DFT results

Q: What does HSE06+D3(BJ) give for magnesium thioaluminate (R-3m)?
A: The calculated band gap is 3.01 eV.
In experiments on MgAl2S4 (Pnma), the band gap is 4.33 eV (single crystal, 13 K, optical absorption).

Task: estimate the r²SCAN result for Cu3Hf (Pm-3m) (cell parameters taken from VCu3) (remark: without LO-TO splitting).
Answer: highest Γ-point phonon frequency 243 cm^-1

Q: What does MVS give for MgGeSb2O8 (C2/m)?
A: The CBM effective mass is 0.34 m₀.

Q: What does r²SCAN give for GeSe2 (I-42d) (+1.5% biaxial strain in the (110) plane) (remark: without LO-TO splitting)?
A: The highest Γ-point phonon frequency is 292 cm^-1.

Task: estimate the RS-DDH result for AlZnRbBr6 (P312).
Answer: calculated smallest direct gap 5.995 eV

Task: estimate the mBJ result for BiYAg2Te4 (P2/m).
Answer: calculated smallest direct gap 0.907 eV

Task: estimate the r²SCAN result for ZnPt2TiLa (I-4m2) (biaxial ε∥ = +2.25%, (100) plane).
Answer: DOS near EF (about ±0.2 eV) 0.924 states/eV per atom, strain energy Es 3.701 meV/atom and average in-plane normal stress (+ tensile, − compressive) 1.696 GPa

Task: estimate the PBEsol result for magnesium orthosilicate (P-3m1) (biaxial ε∥ = +1%, (0001) plane).
Answer: calculated smallest direct gap 4.592 eV
In experiments on unstrained Mg2SiO4 (forsterite, Pnma), the band gap is 7.8 eV.

Task: estimate the r²SCAN result for CuAgAuPd (I-4m2) (remark: without LO-TO splitting).
Answer: highest Γ-point phonon frequency 199 cm^-1

Task: estimate the r²SCAN result for Sn8Eu3Ca (P-3m1).
Answer: mean atomic volume 31.2 Å3/atom

Q: What does HSE06 give for Al2Ru3W (P4/mmm) (biaxial ε∥ = -1%, (100) plane) (remark: without LO-TO splitting)?
A: The highest Γ-point phonon frequency is 403 cm^-1.

Q: What does HSE12+SOC give for ZnAuPd2 (Cmmm)?
A: The calculated band gap is 0.00 eV.

Task: estimate the PBEsol result for Ag4TeS7 (P1).
Answer: G_Hill 11.97 GPa, Hill-averaged Young's modulus 31.88 GPa, maximum zone-centre phonon frequency ω_max of the modelled cell 427.6 cm^-1, ν_VRH 0.332, longitudinal sound speed in the polycrystalline material 3.064 km s⁻¹ and transverse elastic wave velocity in the polycrystal 1.537 km s⁻¹

Q: What does r²SCAN give for FeCo2Rh (I-4m2) (at 4 GPa)?
A: The DOS near EF (about ±0.2 eV) is 0.705 states/eV per atom, the Fermi velocity averaged over the Fermi surface is 3.929 10⁵ m/s, the spin polarization P close to the Fermi level is -58.66 % and the highest spin moment of any atom is 3.049 μB.

Task: estimate the r²SCAN result for Co3Si (P63/mmc) (biaxial ε∥ = +2%, (10-10) plane).
Answer: DOS near EF (about ±0.2 eV) 0.946 states/eV per atom, strain energy Es 13.12 meV/atom and average in-plane normal stress (+ tensile, − compressive) 9.929 GPa

Q: What does r²SCAN give for CdB2GeO6 (R-3)?
A: The static k value is 9.2.